When CaMoO6Sr2 (space group Fm-3m, No. 225) (at 3 GPa) is calculated with PBEsol (remark: without LO-TO splitting), the highest zone-center phonon frequency is 875 cm-1. When NbSeTe (space group P3m1, No. 156) ((0001) in-plane biaxial strain of +2.25%, no out-of-plane cell relaxation) is calculated with PBE+D3(BJ) (remark: doubtful), the density of states within about 0.4 eV of the Fermi level is 0.761 states/eV per atom. We ran r²SCAN on dyscrasite (Ag3Sb) (space group Pmm2, No. 25) (under biaxial strain of +1% in the (100) plane) and found that its longest distance from Ag to its first shell of neighbours is 3.230 Å and its strain normal to the (100) plane is -1.155 %. We ran PBEsol on Pb2BiTaO6 (space group Pmm2) and found that its mean electron effective mass is 0.51 m_e. When GaInMgO4 (space group Imma, No. 74) is calculated with PBEsol, the volume is 11.6 Å³/atom. When GeN8Si5 (space group Pm, No. 6) (under biaxial strain of +1.2% in the (010) plane) is calculated with PBEsol, the longest distance from N to its first shell of neighbours is 1.858 Å and the strain normal to the (010) plane is -0.503 %. We ran LDA on Zr2VW3 (space group Cmmm) (on the lattice of Ta2VW3) and found that its density of states within about 0.2 eV of the Fermi level is 0.964 states/eV per atom. We ran PBE0@PBE on a sheet of WMoS4 and found that its ionization energy is 6.42 eV. We ran SevenNet-l3i5 (machine-learned potential) on MoW5 (space group Cmmm, No. 65) and found that its formation energy is -0.02 eV/atom. When CrO6Se (space group Pmma, No. 51) is calculated with PET-OMat-S (machine-learned potential), the lowest optical phonon at the zone centre (negative if imaginary) is -466.5 cm⁻¹. When Ge4S2SeTe (space group Pm, No. 6) (under biaxial strain of +2% in the (001) plane) is calculated with rev-vdW-DF2, the volume is 24.3 Å³/atom. When wurtzite CSn (under biaxial strain of +1.5% in the (0001) plane) is calculated with PBEsol, the hole mass (harmonic mean over directions) is 0.203 m_e, the energy relative to the unstrained cell is 7.151 meV/atom and the mean in-plane stress, positive in tension is 4.643 GPa. When Hf2V (space group P-3m1, No. 164) is calculated with PBEsol, the formation energy is 0.17 eV/atom. When Co3NiSi8 (space group C2/m, No. 12) (under biaxial strain of +1% in the (001) plane) is calculated with PBE, the volume is 13.0 Å³/atom. When AlAs2Ga (space group Pmc21, No. 26) is calculated with PBEsol (remark: without LO-TO splitting), the highest zone-center phonon frequency is 360 cm-1. In experiments on Fe2O3 (R-3c), the volume is 10.06 Å³/atom (diffraction). We ran PBE on Fe2O3 (space group R-3c, No. 167) and found that its volume is 8.8 Å³/atom. When HfSSe (space group P3m1) is calculated with optB88-vdW, the formation energy is -1.66 eV/atom. When Ga3PAsSb (space group Cm) is calculated with PBEsol, the computed band gap is 0.35 eV. As measured, FePd (disordered fcc, Fm-3m) has a saturation moment per atom of 1.5 μB (298 K, atomically disordered). We ran PBE on FePd (space group R-3m, No. 166) and found that its net magnetic moment is 1.59 μB/atom. We ran LDA on Ba2O6TiZr (space group P4/mmm, No. 123) and found that its computed smallest direct gap is 1.921 eV. We ran PBE+D3(BJ) on MoS2Se2W (space group Pm, No. 6) and found that its volume is 18.4 Å³/atom. When CGe5Si4Ta2 (space group P3m1, No. 156) is calculated with PBE, the volume is 17.4 Å³/atom. When MoSSe3W (space group P3m1, No. 156) (ε_[11-20] = -1%, uniaxial) is calculated with GFN1-xTB (tight binding), the computed smallest direct gap is 0.979 eV. When B2 NbRu (space group Pm-3m, No. 221) is calculated with SevenNet-0 (machine-learned potential), the formation energy is -0.19 eV/atom. We ran PBE on Cu3Au-type Pd3Sn (+1% [111] uniaxial strain, lateral dimensions fixed) and found that its computed band gap is 0.00 eV. We ran PBE+D3(BJ) on MoSSe (space group P-6m2, No. 187) (under biaxial strain of -1.6% in the (0001) plane) and found that its lattice constant a is 3.159 Å, its lattice constant c is 12.47 Å, its density is 6.377 g/cm³, its mean distance to the nearest neighbour is 2.454 Å, its shortest distance from Mo to its first shell of neighbours is 2.401 Å and its longest distance from Mo to its first shell of neighbours is 2.507 Å. We ran GLLB-SC on an isolated sheet of GeS (-2.4% in-plane biaxial strain) and found that its mean electron effective mass is 0.35 m_e. When Al2NP (space group P-6m2, No. 187) is calculated with RPBE, the hole mass (harmonic mean over directions) is 1.353 m_e. When Al3InO6 (space group R-3, No. 148) is calculated with SevenNet-l3i5+D3(BJ) (machine-learned potential), the volume is 9.6 Å³/atom. In experiments on unstrained Cl4CoLi2 (Cmmm), the ordered moment is 2.1 μB (for Co, 1.5 K, zero-field neutron powder diffraction). We ran LDA (VWN)+U on Cl4CoLi2 (space group Cmmm, No. 65) (ε_[010] = +0.5%, uniaxial) and found that its largest spin moment on one atom is 2.638 μB. We ran MACE-MPA-0 (machine-learned potential) on CSi9 (space group R3m) and found that its formation energy is 0.18 eV/atom. We ran PBE+D3(BJ) on Ga3InS4 (space group P3m1, No. 156) (constrained to the InGa3Se4 lattice) and found that its mean electron effective mass is 0.17 m_e.